Computed values

We ran PET-OMAD-S+D3(BJ) (machine-learned potential) on AlSc₂Y₂N₅ (space group R3m, no. 160) (+2% uniaxial strain along [1-100]) (remark: without LO-TO splitting) and found that its highest phonon wavenumber at q = 0 (without LO–TO splitting) is 657 1/cm.
When Ca4BiTe2Cl (space group I4/mmm) is calculated with DFT-PBEsol (remark: doubtful), the average electron effective mass is 0.36 m₀.
We ran DFT-PBEsol on NiZrHfS₄ (space group Cm, no. 8) and found that its V/N is 18.4 Å³ per atom.
We ran DFT-HSE06 on Zn₂MgTe₃ (space group Imm2, no. 44) and found that its computed direct gap E_g,dir is 2.513 eV.
When RhMnTiSi (space group F4̄3m, no. 216) is calculated with DFT-r2SCAN, the formation energy is -0.73 eV/atom.
When Zn₅Be₂S₅Te₂ (space group R3m, no. 160) is calculated with DFT-HSE06, the V/N is 20.8 Å³ per atom.
We ran PET-OMat-S (machine-learned potential) on AgPbInS3 (space group Cm) (remark: without LO-TO splitting) and found that its highest phonon wavenumber at q = 0 (without LO–TO splitting) is 289 1/cm.
When ordered AgAlS₀.₅Se₁.₅ (space group C2, no. 5) is calculated with DFT-PBEsol (remark: without LO-TO splitting), the highest phonon wavenumber at q = 0 (without LO–TO splitting) is 411 1/cm.
We ran DFT-r2SCAN on Cu₄PdSb (space group F4̄3m, no. 216) (remark: without LO-TO splitting) and found that its highest phonon wavenumber at q = 0 (without LO–TO splitting) is 326 1/cm.
We ran DFT-PBEsol on W2SiP (space group P4mm) and found that its wavenumber of the lowest-lying optical phonon at the Brillouin zone centre (negative if imaginary) is 154.7 1/cm, its basal-plane resistivity due to electron-phonon scattering at room temperature is 12.76 μΩ cm, its phonon resistivity ρ_ph parallel to c at room temperature is 10.62 μΩ cm, its dimensionless electron–phonon coupling λ_el-ph is 0.281 and its conduction-electron mean free path at room temperature is 11.63 nm.
When Ag3CuCl4 (space group I-42m) (+3.6% biaxial strain in the (100) plane, other dimensions held) is calculated with TM, the average in-plane normal stress (+ tensile, − compressive) is 2.535 GPa.
We ran DFT-r2SCAN on ZnHgSe2 (space group Cm) (-1% uniaxial strain along [001]) and found that its strain energy per atom is 0.435 meV atom⁻¹ and its uniaxial normal stress (compression negative) is -0.536 GPa.
We ran DFT-r2SCAN on PdAuSrSi₂ (space group I4̄m2, no. 119) and found that its mass density is 7.774 g/cc, its mean nearest-neighbour distance is 2.648 Å, its lattice parameter along the a axis is 4.373 Å, its unit cell dimension c is 9.991 Å and its mean bond length between the Pd site and its 4 nearest neighbours is 2.537 Å.
When AlIn₄CuTe₈ (space group P4̄2m, no. 111) is calculated with DFT-PBEsol (remark: without LO-TO splitting), the highest phonon wavenumber at q = 0 (without LO–TO splitting) is 309 1/cm.
When Sn4PbGeSi2 (space group Cm) is calculated with DFT (LDA), the wavenumber of the lowest-lying optical phonon at the Brillouin zone centre (negative if imaginary) is 28.87 1/cm.
When ZrTi2VGe2 (space group P4mm) is calculated with PET-OMat-S (machine-learned potential), the polycrystalline shear modulus in the Voigt-Reuss-Hill approximation is 47.22 GPa, the Hill Young's modulus E_H is 125.4 GPa, the stiffness matrix element C11 is 140.7 GPa, the stiffness matrix element C12 is 115.2 GPa, the stiffness matrix element C13 is 88.42 GPa and the stiffness matrix element C33 is 246.5 GPa.
When AlIn₂P₂As (space group P3m1, no. 156) is calculated with DFT-r2SCAN (remark: without LO-TO splitting), the highest phonon wavenumber at q = 0 (without LO–TO splitting) is 428 1/cm.
When Sn₂Os₃Nb₂ (space group R3m, no. 160) is calculated with DFT (LDA), the formation energy is -0.09 eV/atom.
When Ag₂SrS₂ (space group I4/mmm, no. 139) is calculated with DFT-PBEsol, the computed energy gap is 0.57 eV.
We ran DFT-PBEsol on ordered Mg₀.₅Hg₀.₅S (space group C2/m, no. 12) and found that its mass density is 5.552 g/cc, its mean nearest-neighbour distance is 2.395 Å, its lattice parameter along the a axis is 6.954 Å, its lattice constant b is 3.767 Å, its β (conventional cell) is 91.04 deg and its mean bond length between the S site and its 4 nearest neighbours is 2.534 Å.
We ran SCAN+rVV10 on ordered Mg₀.₄Cd₀.₄Hg₀.₂Se₀.₂Te₀.₈ (space group Cm, no. 8) (-2% biaxial strain in the (010) plane) and found that its V/N is 31.9 Å³ per atom.
When Pt2B (space group Pnnm) is calculated with DFT-HSE06 (remark: without LO-TO splitting), the highest phonon wavenumber at q = 0 (without LO–TO splitting) is 600 1/cm.
We ran BEEF-vdW on Ti3Au (space group P4/mmm) (-1% biaxial strain in the (001) plane) (remark: without LO-TO splitting) and found that its highest phonon wavenumber at q = 0 (without LO–TO splitting) is 273 1/cm.
When stannite-type InCuZn₂S₄ is calculated with DFT (LDA) (remark: doubtful), the orientationally averaged electronic relative permittivity ε_r,∞ is 7.850 and the zero-frequency electronic refractive index (directional average) is 2.802.
We ran PET-MAD-S 1.6+D3(BJ) (machine-learned potential) on AtBr3 (space group Cmc21) (on the lattice of AtCl3) (remark: without LO-TO splitting) and found that its highest phonon wavenumber at q = 0 (without LO–TO splitting) is 216 1/cm.
We ran EAM (force field) on CuAuCo (space group P3m1, no. 156) (+1% biaxial strain in the (11-20) plane) (remark: without LO-TO splitting) and found that its highest phonon wavenumber at q = 0 (without LO–TO splitting) is 226 1/cm.
We ran DFT (LDA) on LiSiNO (space group Pmmn, no. 59) and found that its orientationally averaged electronic relative permittivity ε_r,∞ is 4.058 and its zero-frequency electronic refractive index (directional average) is 2.014.
In the lab, unstrained TiS (P63/mmc) shows a volume of 15.18 Å³/atom (diffraction). When NiAs-type TiS (-2.4% biaxial strain in the (10-10) plane) is calculated with HISS, the V/N is 14.0 Å³ per atom.
When CoRu₂Mo (space group P4/mmm, no. 123) (on the lattice of TaRu2Co) is calculated with DFT-r2SCAN, the Drude ħω_p (c-axis component) is 6.282 eV, the directionally averaged resistivity–mean free path product is 7.484 10⁻¹⁶ Ω m², the ρλ perpendicular to the c-axis is 7.476 10⁻¹⁶ Ω m² and the ρλ along the c-axis is 7.498 10⁻¹⁶ Ω m².
When Mg2CdTe3 (space group Cmc21) is calculated with PET-MAD-S 1.6+D3(BJ) (machine-learned potential), the wavenumber of the lowest-lying optical phonon at the Brillouin zone centre (negative if imaginary) is 30.48 1/cm.
When ordered ZnSe₀.₂₅Te₀.₇₅ (space group Pmm2, no. 25) is calculated with DFT-PBEsol (remark: doubtful), the static ε_r is 11.4.
We ran DFT-HSE06 on GaTaZrC (space group P3̄m1, no. 164) (remark: without LO-TO splitting) and found that its highest phonon wavenumber at q = 0 (without LO–TO splitting) is 653 1/cm.